First-principles data

Task: estimate the r2SCAN+rVV10 result for LiO(001) surface (Pnma) (9.2 Å slab).
Answer: computed band gap 2.12 eV
Experiment gives bulk LiO (P63/mmc) an optical gap of 3.0 eV (powder, 295 K, UV/Vis diffuse reflectance).

Q: What does HSE give for a neutral missing Sb atom (V_{Sb}) in SrZnSbF (P4/nmm) (32 atoms per supercell)?
A: The computed highest occupied to lowest unoccupied eigenvalue gap is 0.000 eV.

Task: estimate the MACE-MPA-0 (machine-learned potential) result for HgGePAs (Cc).
Answer: Debye temperature from elastic wave velocities 190.8 K

Q: What does HSE give for Ni₄Zn (I4/m)?
A: The magnetic moment is 0.52 μB/atom.

Task: estimate the AM05 result for Au2Cu2Sn3Bi (P3m1).
Answer: DOS within ~0.4 eV of EF 0.410 states/eV per atom

Task: estimate the HSE result for CaZrP (P4/nmm).
Answer: computed band gap 0.00 eV

Q: What does N12 give for WMoRuNi (Pmmm)?
A: The DOS within ~0.4 eV of EF is 0.681 states/eV per atom.

Q: What does HSE give for HfPdCu(110) surface (P4/mmm) (7.1 Å slab)?
A: The vacuum work function is 4.22 eV.

Q: What does HSE give for Pb replacing Rh (Pb_{Rh}) in Cr3Si-type Nb₃Rh (1/8 substitution)?
A: The substitution energy is 2.42 eV.

Task: estimate the r²SCAN result for CaB₂C₂(100) surface (I4/mcm) (5.3 Å slab).
Answer: computed band gap 2.02 eV

Task: estimate the r²SCAN result for La₂RuSi(11-20) surface (R3m) (10.4 Å slab).
Answer: vacuum work function 3.01 eV

Task: estimate the OFR2 result for YSc2N3 (Pmmn).
Answer: computed highest occupied to lowest unoccupied eigenvalue gap 0.153 eV

Task: estimate the LDA result for a sheet of HfTeSe4 (C2/m) (1 layer).
Answer: valence band maximum below the vacuum level 5.90 eV

Q: What does HISS give for the (010) surface of MgSiPAs (Cc) (12.4 Å film)?
A: The computed smallest direct gap is 1.944 eV.

Task: estimate the HSE result for the (10-10) surface of Y2ZrRh3 (P-3m1) (4.1 Å film).
Answer: DOS within ~0.2 eV of EF 0.764 states/eV per atom

Q: What does HSEsol+SOC give for Ta₂PtPd₄ (C2/m)?
A: The DOS within ~0.2 eV of EF is 0.347 states/eV per atom.

Q: What does r2SCAN+D4 give for CuAuO₂(10-10) surface (P6₃/mmc) (12.9 Å slab) (remark: doubtful: it includes the strain energy of another functional's geometry)?
A: The surface energy is 0.93 J/m^2.

Task: estimate the r²SCAN result for the (001) surface of NbW (P4/nmm) (19.4 Å film).
Answer: avg. NN distance rNN 2.764 angstrom, height difference between the highest and lowest nuclei in the film 17.64 angstrom and minimum distance between any two atoms 2.731 angstrom

Q: What does r2SCAN+D3(BJ) give for Sb₂OSTe (C2/m)?
A: The me* is 0.24 m0.

Task: estimate the GGA-PBEsol result for Ba₂TiMnSe₆(10-10) surface (P-3m1) (12.0 Å slab) (remark: not the ground state).
Answer: DOS within ~0.2 eV of EF 0.303 states/eV per atom, spin polarization around the Fermi energy -5.15 % and largest local spin magnetic moment μ_spin 2.681 μB

Task: estimate the HSE result for Ti replacing Ta (Ti_{Ta}) in Ta₄AlGe (P4/mcc) (1/16 substitution).
Answer: substitution energy -0.28 eV

Q: What does GGA-PBEsol give for Sc₃AlO₆ (Cmc2₁)?
A: The unit-cell parameter a is 8.223 angstrom, the lattice constant b is 10.33 angstrom and the c lattice constant is 5.053 angstrom.

Q: What does r²SCAN give for Cl replacing Te (Cl_{Te}) (next to 2 Mn and 1 Ti) in a sheet of Ti₂MnTe₆ (1/18 substitution)?
A: The DOS within ~0.4 eV of EF is 0.329 states/eV per atom, the spin polarization around the Fermi energy is 39.61 %, the M_tot per cell is 11.22 μB and the largest local spin magnetic moment μ_spin is 3.999 μB.

Q: What does r²SCAN give for Mg2Cd3STe4 (Imm2)?
A: The me* is 0.16 m0.

Q: What does HSE give for Al₅P₃AsSb(11-20) surface (R3m) (4.0 Å slab)?
A: The computed smallest direct gap is 2.609 eV.

Task: estimate the r²SCAN result for Fe replacing Al (Fe_{Al}) (site 1 of 2) in D022 TaAl₃ (I4/mmm) (1/27 substitution).
Answer: substitution energy 0.85 eV

Task: estimate the WC result for Ag replacing Sn (Ag_{Sn}) (site 1 of 2) in BaSrSn₂Se₄ (P2/m) (1/8 substitution).
Answer: computed largest energy gap near the Fermi level 1.079 eV and computed highest occupied to lowest unoccupied eigenvalue gap 0.000 eV

Q: What does r²SCAN give for Cu replacing Ag (Cu_{Ag}) in Ti₄AgC₃ (P6₃/mmc) (with 16.7% copper)?
A: The unit-cell parameter a is 3.067 angstrom, the c lattice constant is 23.78 angstrom, the mean dopant-site bond length (CN = 12) is 2.977 angstrom and the relative change in volume per atom is -0.714 %.

Q: What does GGA-PBEsol give for a neutral Ga vacancy in LaRh3Ga2 (P6/mmm) (36-atom cell, from the pure elements)?
A: The formation energy is 2.88 eV.

Q: What does GW (G0W0 from r2SCAN) give for a neutral missing B atom (V_{B}) in CrGaB₂O₆ (R-3) (40 atoms per supercell) (remark: doubtful)?
A: The computed largest energy gap near the Fermi level is 1.679 eV.

Task: estimate the HSE result for Mg4AlTaO8 (F-43m).
Answer: computed largest energy gap near the Fermi level 6.127 eV and computed highest occupied to lowest unoccupied eigenvalue gap 6.127 eV

Task: estimate the r²SCAN result for Na₂BaSiSe₄(100) surface (I-42m) (7.4 Å slab).
Answer: conduction band minimum below the vacuum level 3.30 eV